crystal, space group, method, remark, result, experiment
W3ReS4Se4, #156, LDA, doubtful: it includes the strain energy of another functional's geometry, ΔHf -0.7 eV/atom, -
wurtzite GaP, -, SCAN, -, "C33 201.7 GPa; C44 45.43 GPa; Poisson's ratio (Hill) 0.249; hardness (Vickers, empirical estimate) 8.351 GPa; isotropic aggregate VP 6.373 km s⁻¹; transverse elastic wave velocity in the polycrystal 3.684 km s⁻¹", "GaP (F-43m): Poisson's ratio = 0.305 (298 K), Knoop hardness = 8.34 GPa, longitudinal speed of sound = 6.32 km/s (298 K), transverse speed of sound = 3.75 km/s"
HfPt3Si4, Pm, r²SCAN, -, volume per atom 16 Å3/atom, -
AlBNSb, #187, PBE+D3(BJ), -, ΔHf 0.4 eV/atom, -